[PET-OMAD-S (machine-learned potential)] Sr4Au3Sb [I4/mmm], +1% biaxial strain in the (001) plane: volume = 28.2 Å3/atom
[HSE06] hexagonal Zr6PdSe2 [#189], at p = 15 GPa: volume = 18.1 Å3/atom
[r2SCAN] Sc6MnZnN2 [R32]: volume = 17.2 Å3/atom
[MACE-MPA-0 (machine-learned potential)] orthorhombic Zr2WRu3Si3 [#38], +1.5% (001) biaxial strain: volume = 15.5 Å3/atom
[r2SCAN] monoclinic HfGeO4 [#14]: volume = 10.8 Å3/atom; vs lab value: HfGeO4 (I41/a): volume 10.34 Å³/atom (diffraction)
[PBEsol] tetragonal Be2CdZnSe4 [#121]: volume = 20.7 Å3/atom
[r2SCAN] PdSnS [Pca21]: volume = 19.6 Å3/atom
[PET-MAD-S 1.6 (machine-learned potential)] cubic BaTiO3, -1.6% (001) biaxial strain: volume = 12.5 Å3/atom; vs lab value: unstrained BaTiO3 (Pm-3m): volume 12.86 Å³/atom (diffraction)
[MACE-MPA-0 (machine-learned potential)] orthorhombic Sr9Cd4Bi9 [#55], +2% (010) biaxial strain: volume = 36.5 Å3/atom
[rev-vdW-DF2] trigonal ZrVS2Se2 [#164], +1% (0001) biaxial strain: volume = 21.5 Å3/atom
[PET-OMat-S (machine-learned potential)] In4GaAs3Sb2 [Imm2]: volume = 25.1 Å3/atom
[HSE06] orthorhombic Li2SnTe3 [#44]: volume = 32.4 Å3/atom
[LDA] stannite Cu2ZnSiTe4 [I-42m]: volume = 25.5 Å3/atom
[PET-MAD-S 1.6 (machine-learned potential)] hexagonal TiPtIn [#194]: volume = 17.3 Å3/atom
[LDA] orthorhombic MnFeGe [#59]: volume = 12.1 Å3/atom
[PBEsol] orthorhombic Mg2HgS2Te [#36]: volume = 26.3 Å3/atom
[PBEsol] Ga5Al2As4Bi3 [R3m]: volume = 26.4 Å3/atom
[r2SCAN] tetragonal Co2PtPd [#123], uniaxial strain ε = -0.5% along [001]: volume = 13.2 Å3/atom
[vdW-DF2] tetragonal Ag8Sn [#139]: volume = 21.0 Å3/atom
[PBEsol] tetragonal V5MnFe4 [#123]: volume = 11.4 Å3/atom
[PBEsol] tetragonal Sr2Mn3Bi2O2 [#139], AFM, alternating (100) planes: volume = 19.3 Å3/atom
[PET-MAD-S 1.6 (machine-learned potential)] orthorhombic TlInCdGeS4 [#23]: volume = 24.8 Å3/atom
[r2SCAN+SOC] tetragonal AlMo [#141]: volume = 14.9 Å3/atom
[r2SCAN] cubic Sb [#229], at p = 1 GPa: volume = 26.5 Å3/atom; vs lab value: Sb (R-3m) at ambient pressure: volume 30.21 Å³/atom (299 K, diffraction)
[MACE-MPA-0 (machine-learned potential)] La3TiAl2O9 [P-3m1], +3% biaxial strain in the (11-20) plane: volume = 11.9 Å3/atom
[MACE-MPA-0+D3(BJ) (machine-learned potential)] orthorhombic C4H6I2N2Zn [#63], at p = 4 GPa: volume = 13.8 Å3/atom; vs lab value: C4H6I2N2Zn (Cmcm) at ambient pressure: volume 17.37 Å³/atom (220 K, diffraction)
[HSE06+D3] C10H6Br2N2O4 [P-1], at 1 GPa: volume = 11.7 Å3/atom
[PBEsol] monoclinic BaTiAs2O8 [#12]: volume = 14.8 Å3/atom
[PBEsol] monoclinic Hf2TiPd2Ni2Sb4 [#6], at p = 4 GPa: volume = 18.1 Å3/atom
[PBEsol] trigonal BaSi2 [P-3m1], -0.8% uniaxial strain along [11-20]: volume = 24.6 Å3/atom; vs lab value: unstrained BaSi2 (P-3m1): volume 25.20 Å³/atom (diffraction)
[EAM (force field)] orthorhombic Fe2PtNi9 [#65], uniaxial strain ε = -1.5% along [001]: volume = 11.1 Å3/atom
[r2SCAN] tetragonal La4PSe3 [#139], +1.5% (001) biaxial strain: volume = 29.1 Å3/atom